DFT results

Measurements on undoped Sr3Ti2O7 (I4/mmm) find a band gap of 3.44 eV (powder, 295 K, diffuse reflectance). We ran DD-r2SCANH on the point defect Rb_{Sr} (12-fold site) in Ruddlesden–Popper Sr3Ti2O7 (space group I4/mmm) (1 in 6) and found that its computed widest band gap in the vicinity of the Fermi level is 3.003 eV, its computed energy separation between the highest filled and lowest empty states is 0.000 eV, its total spin magnetic moment of the cell is 1 μB and its maximum local spin moment is 0.269 μB.

When the point defect Ar_{i}⁰ in KNaTeBr6 (space group P312) (27-atom cell) is calculated with TASK, the computed widest band gap in the vicinity of the Fermi level is 3.186 eV and the computed energy separation between the highest filled and lowest empty states is 3.186 eV.

We ran DFT-HSE06 on HgZn2S3 (space group Pmm2) and found that its computed widest band gap in the vicinity of the Fermi level is 1.933 eV and its computed energy separation between the highest filled and lowest empty states is 1.933 eV.

When the point defect O_{i}⁰ in Hf3Zr2S6Se4 (space group P3m1) (45-atom cell) is calculated with r2SCAN0, the computed widest band gap in the vicinity of the Fermi level is 1.679 eV and the computed energy separation between the highest filled and lowest empty states is 1.679 eV.

When the point defect Cu_{i}⁰ in In2Ga2S3Se3 (space group R3) (40-atom cell) is calculated with DFT-HSE06, the computed widest band gap in the vicinity of the Fermi level is 0.622 eV and the computed energy separation between the highest filled and lowest empty states is 0.000 eV.

As measured, undoped ZnAs2 (P21/c) has a band gap of 0.92 eV. We ran r2SCAN0 on the point defect v_{Zn}⁰ in zinc diarsenide (space group I4122) (24-atom cell) and found that its computed widest band gap in the vicinity of the Fermi level is 1.354 eV.

Experiment gives undoped SrGa2Te4 (I4/mcm) a band gap of 0.93 eV (powder, 295 K, diffuse reflectance). When the point defect Ba_{Sr} in SrGa2Te4 (space group Cccm) (1 in 4) is calculated with DFT-HSE06, the computed widest band gap in the vicinity of the Fermi level is 1.214 eV and the computed energy separation between the highest filled and lowest empty states is 1.214 eV.

We ran DD-r2SCANH+SOC on Sr substituting for Ba (11-fold site) in Ba2PN3 (space group P-1) (1 in 12) and found that its computed widest band gap in the vicinity of the Fermi level is 3.464 eV and its computed energy separation between the highest filled and lowest empty states is 3.464 eV.

When P substituting for Se (6-fold site) in SrYAuSe3 (space group Cmcm) (1 in 18) is calculated with DFT-HSE06 (remark: doubtful: a missing or small moment may come from starting with too little spin, or none), the computed widest band gap in the vicinity of the Fermi level is 1.586 eV, the computed energy separation between the highest filled and lowest empty states is 0.000 eV, the total spin magnetic moment of the cell is 0.000 μB and the maximum local spin moment is 0.000 μB.

When the point defect v_{Sc}⁰ (site 2 of 2) in YSc3Al2N6 (space group P2/m) (24-atom cell) is calculated with DFT-HSE06 (remark: doubtful: the moment doesn't fit the electron count, so bands are partly filled on this k-mesh), the computed widest band gap in the vicinity of the Fermi level is 1.051 eV, the computed energy separation between the highest filled and lowest empty states is 0.000 eV, the total spin magnetic moment of the cell is 2.25 μB and the maximum local spin moment is 0.306 μB.

We ran DFT-HSE06 on the point defect Mn_{Rh} in KRhTe2 (space group R-3m) (1 in 7) and found that its computed widest band gap in the vicinity of the Fermi level is 1.025 eV, its computed energy separation between the highest filled and lowest empty states is 0.000 eV, its total spin magnetic moment of the cell is 4 μB and its maximum local spin moment is 4.545 μB.

We ran EV93 on ordered In0.25Ga0.75P (space group Amm2) and found that its computed widest band gap in the vicinity of the Fermi level is 1.554 eV and its computed energy separation between the highest filled and lowest empty states is 1.554 eV.